Simulation summary

ZnTiO3 (space group R-3), on the lattice of CdTiO3 by PBE0 => calculated E_gap 5.36 eV [experiment: unstrained ZnTiO3 (R-3): band gap = 3.1 eV]
WRe (space group Pm-3m) by GGA-PBEsol => Voigt-Reuss-Hill Poisson ratio ν_VRH 0.320, longitudinal wave velocity of the polycrystalline aggregate 5.223 km/s, aggregate shear-wave velocity VS 2.688 km/s, θD from elastic constants 362.1 K [experiment: W0.50Re0.50 (alloy, D8b (sigma), P42/mnm): Debye temperature = 327 K (calorimetric, low-temperature limit)]
Ni3AgIn2 (space group P-6m2) by GGA-PBEsol => elastic tensor component C33 214.2 GPa, elastic tensor component C44 40.00 GPa, direction-averaged Drude plasma frequency 4.106 eV, ab-plane unscreened plasma frequency 3.746 eV, c-axis Drude plasma frequency 4.745 eV, direction-averaged ρλ 13.43 10⁻¹⁶ Ω m²
ordered Sn0.75Si0.25O2 (space group Immm) by SCAN => me* 0.25 mₑ
ordered Sn0.5Ge0.5S0.5Se0.5 (space group R3m), under biaxial strain of +3% in the (0001) plane by optB88-vdW => atomic volume 25.1 Å3/atom
magnesium germanium nitride (MgGeN2) (space group R3m) by DFT-LDA => atomic volume 11.8 Å3/atom
sodium antimony hexafluoride (NaSbF6) (space group Fm-3m), uniaxial ε_[111] = +3%, ε⊥ = 0 by TPSS => calculated E_gap 5.25 eV
InSc2N3 (space group I4/mmm), +1.2% [001] uniaxial strain by PBEsol on HSE06 bands+SOC => direction-averaged μe at room temperature 298.2 cm²/Vs, electron mobility parallel to the applied stress at room temperature 0.207 cm²/Vs, electron mobility μe at room temperature averaged over directions normal to the stress axis 447.2 cm²/Vs, hole mobility parallel to the applied stress at room temperature 0.912 cm²/Vs
IrAgCu2 (space group I-4m2) by r²SCAN => elastic tensor component C44 62.27 GPa, direction-averaged Drude plasma frequency 3.062 eV, ab-plane unscreened plasma frequency 3.328 eV, c-axis Drude plasma frequency 2.443 eV, direction-averaged ρλ 16.71 10⁻¹⁶ Ω m², basal-plane ρλ 13.97 10⁻¹⁶ Ω m²
zincblende mercury(II) telluride, P = 8 GPa by GGA-PBEsol (remark: without LO-TO splitting) => maximum zone-center phonon frequency (no LO-TO splitting) 148 cm-1 [experiment: HgTe (zinc blende, F-43m): highest zone-centre phonon = 116 cm⁻¹ (film, 1.5 K, resonant Raman scattering)]
PtNa2H4 (space group I4/mmm), under biaxial strain of +2% in the (001) plane by GGA-PBE => calculated E_gap 2.21 eV
CdBe3Te4 (space group P-43m) by GGA-PBEsol => Hill shear modulus 28.12 GPa, Hill-averaged Young's modulus 72.00 GPa, maximum zone-centre phonon frequency ω_max of the modelled cell 478.1 cm-1, E_mix (ref. CdTe and BeTe, both F-43m) 59.22 meV atom⁻¹, Voigt-Reuss-Hill Poisson ratio ν_VRH 0.280, longitudinal wave velocity of the polycrystalline aggregate 4.128 km/s
WC-type molybdenum monophosphide, under biaxial strain of +1.5% in the (10-10) plane by PET-OMat-S (machine-learned potential) => atomic volume 14.8 Å3/atom [experiment: unstrained MoP (P-6m2): volume = 14.35 Å³/atom (diffraction)]
w-boron nitride (space group P63mc), under biaxial strain of -2.4% in the (10-10) plane by GGA-PBEsol => bulk modulus B 450 GPa [experiment: unstrained BN (wurtzite, P63mc): bulk modulus = 400 GPa (300 K)]
TiWC (space group I-4m2) by PET-OMAD-S (machine-learned potential) => E_f -0.41 eV/atom
bcc wolfram, under biaxial strain of -2% in the (111) plane by r²SCAN => bulk resistivity at room temperature 4.7 μΩ-cm [experiment: unstrained W (Im-3m): resistivity = 5.5 μΩ cm (bulk value)]
rocksalt strontium monotelluride (space group Fm-3m) by GGA-PBE => Voigt-Reuss-Hill Poisson ratio ν_VRH 0.243, longitudinal wave velocity of the polycrystalline aggregate 3.553 km/s, aggregate shear-wave velocity VS 2.071 km/s, θD from elastic constants 203.4 K
dimagnesium silicide (Mg2Si) (space group Fm-3m), under biaxial strain of -1.5% in the (001) plane by r²SCAN => atomic volume 20.6 Å3/atom [experiment: unstrained Mg2Si (Fm-3m): volume = 21.22 Å³/atom (diffraction)]
antifluorite dirubidium selenide (space group Fm-3m) by r²SCAN => Hill shear modulus 6.71 GPa, Hill-averaged Young's modulus 17.55 GPa, elastic tensor component C11 25.63 GPa, elastic tensor component C12 10.07 GPa, elastic tensor component C44 6.07 GPa
PbMg3S4 (space group Pm-3m) by DFT-LDA => E_f -1.21 eV/atom
B3 beryllium selenide, -1.5% [111] uniaxial strain by GW (G0W0@PBE) => calculated smallest direct gap 5.738 eV [experiment: unstrained BeSe (zincblende, F-43m): smallest direct gap = 5.5 eV (direct gap at zone centre)]
VTiC2 (space group P4/mmm) by GGA-PBEsol => unit-cell parameter a 2.975 Å, lattice constant c 4.192 Å, D_calc 5.500 g cm⁻³, mean nearest-neighbor separation 2.096 Å
Ag2Y (space group I4/mmm), with the lattice vectors of ScAg2 by GGA-PBE => mean density of states in a window of roughly ±0.2 eV centred on EF 0.387 states/eV per atom, mean magnitude of the group velocity on the Fermi surface 5.927 10⁵ m/s
Mg2CaSb2 (space group P-3m1) by GLLB-SC => me* 0.32 mₑ